Computed values

Formula & Space group & System & Method & Remark & Volume [Å³/atom] & measured \\
\hline
HfTiRuN3 & P3m1 & - & PW91 & - & 10 & - \\
GaSc$_4$Y$_2$N$_7$ & R3m, rhombohedral & - & DFT-PBE & - & 12 & - \\
TaNbP2 & P4/mmm & - & DFT (LDA) & - & 16 & - \\
gray selenium & - & under an applied pressure of 2 GPa & DFT (LDA) & doubtful: it relaxed to a cell whose proportions differ from the given one's by over 8% & 22 & Se (P3121) at ambient pressure: volume 27.26 Å³/atom (diffraction) \\
ZnSn$_4$Te$_5$ & I4/mmm, tetragonal & - & DFT-PBEsol & - & 30 & - \\
CsBa2 & P63/mmc & - & PW91 & - & 66 & - \\
Na2LiAlH6 & Fm-3m & +2% uniaxial strain along [110] & PET-OMAD-S (machine-learned potential) & - & 10 & - \\
MoVN$_2$ & P$\bar{6}$m2, hexagonal & - & DFT-r2SCAN & - & 9 & - \\
MoBaO$_3$ & Pm$\bar{3}$m, cubic & under an applied pressure of 20 GPa & WC & - & 12 & - \\
BiSbSTe$_2$ & R3m, rhombohedral & - & MACE-MPA-0+D3(BJ) (machine-learned potential) & - & 30 & - \\
NiCoSi$_4$ & R$\bar{3}$m, rhombohedral & under biaxial strain of -2% in the (0001) plane & DFT-PBEsol & - & 12 & - \\
Al$_4$InScN$_6$ & Cm, monoclinic & under biaxial strain of -3% in the (001) plane & CHGNet 0.3.0+D3(BJ) (machine-learned potential) & - & 11 & - \\
Zn$_3$Mg$_4$O$_7$ & R3m, rhombohedral & under an applied pressure of 8 GPa & CHGNet 0.3.0 (machine-learned potential) & - & 9 & - \\
WMo & Cmme & +1% biaxial strain in the (010) plane & EAM (force field) & - & 16 & - \\
Ca2HfSnO6 & I4/m & - & MACE-MPA-0 (machine-learned potential) & - & 13 & - \\
AlZnV$_2$ & P4/mmm, tetragonal & - & SevenNet-l3i5 (machine-learned potential) & - & 14 & - \\
B20 PtAl & P213 & - & rSCAN & - & 15 & - \\
MnFePtNi & Pmm2 & - & DFT-PBE & doubtful & 13 & - \\
2H-MoTe2 & P63/mmc & - & DFT (LDA) & - & 24 & volume 24.96 Å³/atom (diffraction) \\
ordered PbZr$_{0.5}$Ti$_{0.5}$O$_3$ & Pmm2, orthorhombic & under biaxial strain of -1.5% in the (100) plane & SevenNet-0 (machine-learned potential) & - & 14 & - \\
ordered Cd$_{0.2}$Zn$_{0.8}$Se & I$\bar{4}$m2, tetragonal & - & Stillinger-Weber (force field) & - & 24 & - \\
Ti$_2$V$_2$CN & Pm, monoclinic & - & DFT-PBE & - & 12 & - \\
GeVCSn & P-4m2 & - & DFT-PBE & - & 19 & - \\
Pb4SnS5 & I4/mmm & at 8 GPa & DFT-PBEsol & - & 23 & - \\
Co$_2$NiTiSi$_2$ & P2$_1$/c, monoclinic & - & PET-OMat-S (machine-learned potential) & - & 12 & - \\
Mn$_3$TiLi$_2$O$_8$ & Cmc2$_1$, orthorhombic & - & PBE+U & - & 10 & - \\
Al$_2$Y$_3$BN$_6$ & P3m1, trigonal & - & PET-OMAD-S (machine-learned potential) & - & 13 & - \\
ordered InP$_{0.5}$As$_{0.5}$ & P3m1, trigonal & - & GFN1-xTB (tight binding) & - & 27 & - \\
Al$_2$LuLaO$_6$ & P4/mmm, tetragonal & - & DFT-PBE & - & 10 & - \\
ordered InP$_{0.8}$Sb$_{0.2}$ & R3m, rhombohedral & under biaxial strain of +2% in the (11$\bar{2}$0) plane & PET-OMat-S (machine-learned potential) & - & 29 & - \\
ordered PtNiGe$_{0.5}$Si$_{1.5}$ & Pm, monoclinic & - & DFT-PBE & - & 14 & - \\
Sc5InAlN7 & Cm & -2.4% biaxial strain in the (001) plane & DFT-PBEsol & - & 11 & - \\